Simulation summary

Q: What does r2SCAN give for the (0001) SrMgSbI surface in P3m1, No. 156 (remark: may be polar)?
A: The surface energy is 0.32 J/m2.

Task: estimate the r2SCAN result for CuZn$_{14}$Al$_{9}$V$_{8}$N$_{32}$ in P1, No. 1.
Answer: formation energy -0.88 eV/atom

Task: estimate the r2SCAN+rVV10 result for Rb$_{2}$CaBr$_{2}$F$_{2}$ in I4/mmm, No. 139.
Answer: volume 25.4 Å³/atom

Q: What does LDA give for WC-type VN in P-6m2?
A: The density is 6.61 g/cm³, the energy above competing phases is -209 meV/atom and the states at Fermi level is 0.15 per eV per atom.
In experiments on VN (B1 rock-salt, Fm-3m), the density is 6.04 g/cm³ (directly measured, not X-ray).

Task: estimate the HSE06 result for 2H-ZnS.
Answer: calculated band gap 3.50 eV
Measurements on ZnS (P63mc) find a band gap of 3.91 eV (2H, 2 K, gap at Gamma).

Q: What does r2SCAN+rVV10 give for Rb$_{2}$K$_{2}$PdTe$_{2}$Cl$_{2}$ in Cmmm, No. 65?
A: The magnetic moment is 0.00 μB/atom.

Task: estimate the r2SCAN+rVV10 result for ZrSiSe in I4/mmm, No. 139.
Answer: volume 18.5 Å³/atom
Measurements on ZrSiSe (P4/nmm) find a volume of 18.30 Å³/atom (diffraction).

Q: What does r2SCAN give for Pb2ZnTeF4 in Pmn21?
A: The density is 6.94 g/cm³ and the cohesive energy is 3.64 eV/atom.

Task: estimate the a learned potential, on slabs that it relaxed and DFT didn't result for LiMg5NiScO8 in P4/mmm (face: (0 0 1)).
Answer: mean surface energy of the equilibrium shape, from slabs that a learned potential relaxed and DFT didn't 1.30 J/m², share of the equilibrium shape on its main form of face, from slabs that a learned potential relaxed and DFT didn't 38 %, flatness of the equilibrium shape, from slabs that a learned potential relaxed and DFT didn't 1.45, elongation of the equilibrium shape, from slabs that a learned potential relaxed and DFT didn't 1, sphericity of the equilibrium shape, from slabs that a learned potential relaxed and DFT didn't 0.83 and share of the equilibrium shape on {001}, from slabs that a learned potential relaxed and DFT didn't 38 %

Q: What does r2SCAN+U give for Co15V(TeO3)8F16 in P1?
A: The calculated band gap with spin-orbit coupling is 1.31 eV.

Q: What does r2SCAN give for HfNi10ZnGa8 in I4/m?
A: The magnetic moment is 0.00 μB/atom.

Q: What does r2SCAN+rVV10 give for Sr$_{2}$BeSbAs in I4$_{1}$22, No. 98?
A: The shear modulus is 30 GPa and the Young's modulus is 73 GPa.

Q: What does r2SCAN+rVV10 give for Cu$_{2}$CdSiSe$_{2}$S$_{2}$ in Pmn2$_{1}$, No. 31?
A: The volume is 20.4 Å³/atom.

Q: What does r2SCAN give for Li$_{4}$Cu$_{2}$SbAsS$_{8}$ in Cm, No. 8?
A: The volume is 19.8 Å³/atom.

Q: What does r2SCAN give for the (210) ZnBeSe$_{2}$ surface in Pna2$_{1}$, No. 33?
A: The surface energy is 0.43 J/m2.

Q: What does r2SCAN give for the (100) SrMgB$_{2}$O$_{5}$ surface in C2/c, No. 15?
A: The surface energy is 0.69 J/m2.

Task: estimate the HSE06 result for CsLa$_{12}$Zn$_{6}$Ge$_{5}$AsO$_{13}$ in P2$_{1}$/m, No. 11.
Answer: calculated band gap 0.44 eV

Q: What does the study of doping limits (r2SCAN, against HSE06's band edges) give for Ca2HgO2(O2) in C2/m?
A: The p-type doping limit above the valence-band top is -0.30 eV and the n-type doping limit below the conduction-band bottom is 0.85 eV.

Q: What does r2SCAN give for KNiCu$_{5}$AlAs$_{2}$ in R3m, No. 160?
A: The magnetic moment is 0.00 μB/atom.

Task: estimate the HSE06 result for LaHf$_{3}$N$_{4}$ in P6$_{3}$/mmc, No. 194.
Answer: calculated band gap 0.00 eV

Task: estimate the r2SCAN result for RbNbO$_{2}$ in P6$_{3}$/mmc, No. 194.
Answer: volume 13.6 Å³/atom

Q: What does r2SCAN+rVV10 give for Tl(IO$_{3}$)(SeO$_{4}$) in P$\bar{1}$, No. 2?
A: The exfoliation energy is 37.9 meV/Å² and the exfoliation energy without the dispersion term is 25.5 meV/Å².

Q: What does HSE06 give for NaLi2TaSi4O12 in P21?
A: The calculated band gap is 6.51 eV.

Task: estimate the r2SCAN result for the (0001) Ba$_{3}$(AsO$_{4}$)$_{2}$ surface in R$\bar{3}$m, No. 166.
Answer: ionization potential 4.88 eV

Task: estimate the r2SCAN+rVV10 result for TiGeO$_{4}$ in I$\bar{4}$m2, No. 119.
Answer: density 4.68 g/cm³, energy above competing phases 69 meV/atom and cohesive energy 5.97 eV/atom

Q: What does r2SCAN+U ΔSCF, scaled to measurement give for Rb$_{4}$Sr$_{2}$ZrNbO$_{7}$N in P1, No. 1?
A: The estimated energy of Ce³⁺'s lowest 4f-5d absorption is 2.12 eV.

Q: What does r2SCAN give for Hf4SeS in P4mm?
A: The density is 11.42 g/cm³, the energy above competing phases is 123 meV/atom, the cohesive energy is 6.08 eV/atom and the states at Fermi level is 0.50 per eV per atom.

Task: estimate the r2SCAN+rVV10 result for Li2PbTeO6 in Pnn2.
Answer: volume 11.4 Å³/atom

Task: estimate the r2SCAN result for WCo4GeB2 in I4/mcm.
Answer: bulk modulus 183 GPa

Q: What does r2SCAN give for the (101) surface of TaSiAs in Pnma?
A: The work function is 4.39 eV.

Task: estimate the r2SCAN result for interstitial H in HfTiN2 in P63/mmc.
Answer: binding energy of one added H atom -1.07 eV, volume that one added H atom takes up 2.3 Å³ and change of the cell's net moment with one H atom added 0.00 μB

Task: estimate the r2SCAN result for Ti$_{5}$Au$_{4}$C$_{4}$ in R$\bar{3}$m, No. 166.
Answer: bulk modulus 187 GPa